DFT results

rhombohedral Mg2H(BH4)3 (space group R32, rhombohedral), start: r²SCAN
functional: G₀W₀@r2SCAN
G0W0-corrected r2SCAN minimum direct band gap: 10.06 eV
G₀W₀/r²SCAN gap difference E_g(direct) − E_g(fundamental): 0.57 eV

hexagonal RbLuMg3Se5 (space group P63mc, hexagonal), start: r²SCAN
functional: G₀W₀@r2SCAN
G0W0-corrected r2SCAN minimum direct band gap: 4.04 eV
G₀W₀/r²SCAN gap difference E_g(direct) − E_g(fundamental): 0.00 eV

ZnS2O7 (space group P21)
functional: G₀W₀@r2SCAN
G0W0-corrected r2SCAN minimum direct band gap: 8.78 eV
G₀W₀/r²SCAN gap difference E_g(direct) − E_g(fundamental): 0.01 eV

tetragonal Hf(AsO4)Cl (space group P4/nmm, tetragonal), start: r²SCAN
functional: G₀W₀@r2SCAN
G0W0-corrected r2SCAN minimum direct band gap: 7.22 eV
G₀W₀/r²SCAN gap difference E_g(direct) − E_g(fundamental): 0.00 eV

Er2MgSe4 spinel
functional: G₀W₀@r2SCAN
remark: 4f levels left out
G0W0-corrected r2SCAN minimum direct band gap: 3.06 eV
G₀W₀/r²SCAN gap difference E_g(direct) − E_g(fundamental): 0.00 eV

orthorhombic Cs2PtAs2 (space group Cmcm, orthorhombic), start: r²SCAN
functional: G₀W₀@r2SCAN
G0W0-corrected r2SCAN minimum direct band gap: 1.35 eV
G₀W₀/r²SCAN gap difference E_g(direct) − E_g(fundamental): 0.10 eV

KAcF4 (space group P4/mmm)
functional: G₀W₀@r2SCAN
G0W0-corrected r2SCAN minimum direct band gap: 10.74 eV
G₀W₀/r²SCAN gap difference E_g(direct) − E_g(fundamental): 0.23 eV

fergusonite LuNbO4 (space group C2/c)
functional: G₀W₀@r2SCAN
G0W0-corrected r2SCAN minimum direct band gap: 5.81 eV
G₀W₀/r²SCAN gap difference E_g(direct) − E_g(fundamental): 0.09 eV

Cs2AsF5 (space group I4mm)
functional: G₀W₀@r2SCAN
G0W0-corrected r2SCAN minimum direct band gap: 8.18 eV
G₀W₀/r²SCAN gap difference E_g(direct) − E_g(fundamental): 0.00 eV

tetragonal KScCl2F2 (space group P4/mmm, tetragonal)
functional: G₀W₀@r2SCAN
G0W0-corrected r2SCAN minimum direct band gap: 8.57 eV
G₀W₀/r²SCAN gap difference E_g(direct) − E_g(fundamental): 0.02 eV

rock-salt SrTe (space group Fm-3m), start: r²SCAN
functional: G₀W₀@r2SCAN
G0W0-corrected r2SCAN minimum direct band gap: 4.16 eV
G₀W₀/r²SCAN gap difference E_g(direct) − E_g(fundamental): 0.80 eV
expt.: smallest direct gap = 3.6 eV (optical spectroscopy)

rhombohedral CsScSe2 (space group R-3m, rhombohedral)
functional: G₀W₀@r2SCAN
G0W0-corrected r2SCAN minimum direct band gap: 3.61 eV
G₀W₀/r²SCAN gap difference E_g(direct) − E_g(fundamental): 0.76 eV

triclinic KNaO (space group P-1, triclinic), start: r²SCAN
functional: G₀W₀@r2SCAN
G0W0-corrected r2SCAN minimum direct band gap: 3.77 eV
G₀W₀/r²SCAN gap difference E_g(direct) − E_g(fundamental): 0.05 eV

CdSb-type ZnAs
functional: G₀W₀@r2SCAN
G0W0-corrected r2SCAN minimum direct band gap: 1.32 eV
G₀W₀/r²SCAN gap difference E_g(direct) − E_g(fundamental): 0.45 eV

rhombohedral LuOCl (space group R-3m, rhombohedral)
functional: G₀W₀@r2SCAN
G0W0-corrected r2SCAN minimum direct band gap: 7.18 eV
G₀W₀/r²SCAN gap difference E_g(direct) − E_g(fundamental): 0.20 eV

hexagonal Li2Te (space group P63/mmc, hexagonal), start: r²SCAN
functional: G₀W₀@r2SCAN
G0W0-corrected r2SCAN minimum direct band gap: 4.24 eV
G₀W₀/r²SCAN gap difference E_g(direct) − E_g(fundamental): 0.51 eV